When MoLuN3 in No. 40 is calculated with WC, the calculated smallest direct gap is 1.457 eV.

We ran DFT-r2SCAN on Al4InSb5 in No. 82 and found that its calculated smallest direct gap is 1.617 eV.

When AuAg3S2 in No. 166 is calculated with DFT-HSE06, the calculated smallest direct gap is 2.686 eV.

We ran DFT-PBEsol on ZnMg4O5 in No. 166 (-0.8% biaxial strain parallel to (0001)) and found that its calculated smallest direct gap is 3.435 eV.

We ran HSE12s on Cs2RbTlF4 in P2/m and found that its calculated smallest direct gap is 5.642 eV, its shear modulus (Hill average) is 11.42 GPa, its Young's modulus (Hill average) is 30.04 GPa, its Poisson's ratio (Hill average) is 0.315, its longitudinal speed of sound in a polycrystal is 2.830 km/s and its transverse speed of sound in a polycrystal is 1.471 km/s.

When zinc-blende SiGe in F-43m (+2.4% biaxial strain in the (110) plane) is calculated with DFT-PBEsol, the calculated smallest direct gap is 0.992 eV.

When SrSiF6 (strontium hexafluorosilicate) in No. 225 is calculated with DFT-HSE06, the calculated smallest direct gap is 9.323 eV.

When PbTl2HgBr4 in No. 12 (-1.5% biaxial strain parallel to (010)) is calculated with SOGGA, the calculated smallest direct gap is 2.070 eV.

We ran DFT-HSE06 on Al2YScN4 in No. 10 and found that its calculated smallest direct gap is 1.812 eV and its hole mass (harmonic mean over directions) is 0.466 m_e.

When ZnMgO2 in No. 141 (-2.4% axial strain along [001] at fixed cross-section) is calculated with mBJ, the calculated smallest direct gap is 5.514 eV. Experiment gives ZnMgO2 (alloy, P63mc) a band gap of 4.5 eV (film).

We ran MS0 on Ba3OTe2 in No. 164 and found that its calculated smallest direct gap is 2.142 eV.

When cubic perovskite potassium zinc fluoride (+1.5% biaxial strain parallel to (001)) is calculated with DFT-HSE06, the calculated smallest direct gap is 7.847 eV.